{"compound": "hexagonal SiC", "space_group": "P-6m2, hexagonal", "system": "at 2 GPa", "method": "BEEF-vdW", "calculated smallest direct gap [eV]": 1.981, "experimental value": "SiC (cubic, F-43m) at ambient pressure: smallest direct gap = 6.0 eV (300 K)"}
{"compound": "tetragonal Cu2InGaSe4 (copper indium gallium selenide)", "space_group": "I-42m, tetragonal", "method": "HSE06", "calculated smallest direct gap [eV]": 0.848}
{"compound": "rhombohedral Pb3MgS3Se", "space_group": "R3m, rhombohedral", "method": "HSE06", "calculated smallest direct gap [eV]": 1.116}
{"compound": "alpha-CO", "system": "at 0.5 GPa", "method": "RS-DDH", "calculated smallest direct gap [eV]": 11.65}
{"compound": "BeCd2S3", "space_group": "I-4m2", "method": "HSE06", "calculated smallest direct gap [eV]": 2.716}
{"compound": "MgZnO2", "space_group": "Pmn21", "system": "+0.8% biaxial strain in the (001) plane", "method": "optPBE-vdW", "calculated smallest direct gap [eV]": 1.837, "experimental value": "MgZnO2 (alloy, P63mc): band gap = 4.5 eV (film)"}
{"compound": "trigonal Sb4Se4BrCl3", "space_group": "P3m1, trigonal", "system": "-1.2% uniaxial strain along [1-100]", "method": "r2SCAN+D3(BJ)", "calculated smallest direct gap [eV]": 1.157}
{"compound": "orthorhombic HfO2 (hafnium oxide)", "space_group": "Pca21, orthorhombic", "system": "-1.5% uniaxial strain along [001]", "method": "evGW0@r2SCAN", "calculated smallest direct gap [eV]": 6.708, "experimental value": "unstrained HfO2 (monoclinic, P21/c): smallest direct gap = 5.61 eV (powder, 300 K, diffuse reflectance)"}
{"compound": "Pb2HgSSe2", "space_group": "P3m1", "system": "on the lattice of Cd2HgSSe2", "method": "HISS+SOC", "remark": "doubtful: a control may not isolate what it is meant to, or may not be quite as described", "calculated smallest direct gap [eV]": 0.912}
{"compound": "wurtzite ZnSe", "space_group": "P63mc, hexagonal", "method": "PBE0", "calculated smallest direct gap [eV]": 2.991, "experimental value": "band gap = 2.8 eV (wurtzite)"}
{"compound": "orthorhombic CdP2", "method": "DD-RSH-CAM", "calculated smallest direct gap [eV]": 2.462, "experimental value": "CdP2 (P43212): band gap = 2.02 eV (single crystal, 293 K)"}
{"compound": "trigonal SnCd2SSe2", "space_group": "P3m1, trigonal", "method": "HSE03", "calculated smallest direct gap [eV]": 1.701, "hole mass (harmonic mean over directions) [m_e]": 0.591}